ZnO in F-43m, Ag substituting for Zn, 1 in 16 by r2SCAN => unit cell dimension a 4.579 Å, ⟨d⟩ from the doped site to its 4 NNs 2.217 Å, change in cell volume per atom 1.738 %
orthorhombic Sr2PdNi3Ge4 in C222 by PBEsol => unit cell dimension a 5.946 Å, lattice constant b 5.949 Å, lattice constant c 9.833 Å
cubic TiS2 in Fd-3m, La substituting for Ti, 1 in 16 by PBEsol => unit cell dimension a 9.777 Å, ⟨d⟩ from the doped site to its 6 NNs 2.789 Å, change in cell volume per atom 4.901 %
1T-TaS2 in P-3m1 by r2SCAN+D3(BJ) => unit cell dimension a 3.362 Å, lattice constant c 5.929 Å [observed: a = 3.365, c = 5.853 Å (1T, subcell, modified by charge density waves)]
orthorhombic Zr3RuO in Cmcm by PBEsol => unit cell dimension a 3.268 Å, lattice constant b 11.28 Å, lattice constant c 8.848 Å, D_calc 7.959 g/cc, avg. NN distance rNN 2.374 Å, minimum atomic pair distance r_min 2.291 Å
monoclinic Ti4VO8 in C2/m by r2SCAN => unit cell dimension a 10.02 Å, lattice constant b 5.886 Å, lattice constant c 5.729 Å
tetragonal In4P2AsSb in I-42m, Si_As, substituted fraction x = 1/4 by r2SCAN => unit cell dimension a 6.083 Å, lattice constant c 12.34 Å, ⟨d⟩ from the doped site to its 4 NNs 2.588 Å, change in cell volume per atom -0.249 %
A-site-ordered spinel CuInCr4S8 by r2SCAN => unit cell dimension a 10.10 Å [observed: a = 10.06 Å (A-site ordered cubic spinel, 300 K, synchrotron powder XRD)]
SnGeSe4 in C2/c by HSE06+D3 => unit cell dimension a 12.61 Å, lattice constant b 7.410 Å, lattice constant c 6.392 Å, D_calc 5.638 g/cc, avg. NN distance rNN 2.576 Å, conventional-cell β 90.14 deg
In2GaAlTe4 in C2 by r2SCAN => unit cell dimension a 9.170 Å, lattice constant b 10.48 Å, lattice constant c 7.246 Å, D_calc 5.135 g/cc, avg. NN distance rNN 2.803 Å, conventional-cell β 129.0 deg
BaIrF6 in R-3m by r2SCAN => unit cell dimension a 7.494 Å, lattice constant c 7.252 Å
A15 Nb3In by r2SCAN => unit cell dimension a 5.307 Å [observed: a = 5.303 Å (A15)]
monoclinic KAsSe2 in Cc, Cl_Se (site 2 of 4), substituted fraction x = 1/16 by PBEsol => unit cell dimension a 7.750 Å, lattice constant b 10.53 Å, lattice constant c 12.55 Å, change in cell volume per atom -0.150 %
Mg3Ga2GeO8 in Cm by HSE06 => unit cell dimension a 16.86 Å, lattice constant b 3.168 Å, lattice constant c 5.605 Å
Y4C5 in Pbam, Si substituting for C (site 3 of 3), 1 in 20 by r2SCAN => unit cell dimension a 6.527 Å, lattice constant b 12.34 Å, lattice constant c 3.718 Å, average nearest-neighbor distance at the doped site 1.768 Å, change in cell volume per atom 3.396 %
cubic NaPt3O4 in Pm-3n, P_O, substituted fraction x = 1/16 by r2SCAN => unit cell dimension a 5.769 Å, ⟨d⟩ from the doped site to its 3 NNs 2.112 Å, change in cell volume per atom 3.702 %